Within MACE-MPA-0 (machine-learned potential), Pb3SiO8 (Cmmm) is found to have a V/N of 12.8 Å³/atom.
Within PBE+D3(BJ), Mo2Se3Te (P3m1) (P3m1 order with 6% unlike pairs) is found to have a V/N of 20.7 Å³/atom.
Within DFT-PBE, tetragonal VTiCoSi2 (No. 119) is found to have a V/N of 14.2 Å³/atom.
monoclinic Li4NiPdAs4 (No. 12) (-1% biaxial strain parallel to (001)) was studied in DFT-PBEsol, where its V/N equals 16.8 Å³/atom.
Within DFT-PBE, alpha-W is found to have a V/N of 16.1 Å³/atom. In the lab, it shows a volume of 15.85 Å³/atom (diffraction).
Within DFT-PBE, zinc-blende GaSb (No. 216) is found to have a V/N of 30.0 Å³/atom.
monoclinic Li5V2F13 (No. 12) was studied in PBE+U, where its V/N equals 10.6 Å³/atom.
Within PET-OMAD-S+D3(BJ) (machine-learned potential), orthorhombic AlB3N4 (No. 25) (at 1 GPa) is found to have a V/N of 9.9 Å³/atom.
Within revPBE, B2 RuAl (Pm-3m) is found to have a V/N of 13.8 Å³/atom. In experiments on it, the volume is 13.39 Å³/atom (diffraction).
AlB5N6 (R32) was studied in GFN1-xTB (tight binding), where its V/N equals 10.2 Å³/atom.
Fe5Co3 (Im-3m) was studied in CHGNet 0.3.0 (machine-learned potential), where its V/N equals 11.5 Å³/atom.
ferroelectric LiNbO3 (-1% biaxial strain parallel to (10-10)) was studied in DFT-PBEsol, where its V/N equals 10.4 Å³/atom. Measurements on unstrained LiNbO3 (R3c) find a volume of 10.62 Å³/atom (293 K, diffraction).
triclinic In2Ga4ScAlSe12 (No. 1) was studied in DFT (r2SCAN), where its V/N equals 24.3 Å³/atom.
Within PET-MAD-S 1.6 (machine-learned potential), zinc-blende ScN is found to have a V/N of 14.4 Å³/atom. In experiments on ScN (Fm-3m), the volume is 10.94 Å³/atom (diffraction).
trigonal As3GaN4 (No. 156) was studied in DFT-PBEsol, where its V/N equals 16.1 Å³/atom.
Within PET-OMAD-S (machine-learned potential), monoclinic HfTi5C3N3 (No. 8) is found to have a V/N of 10.0 Å³/atom.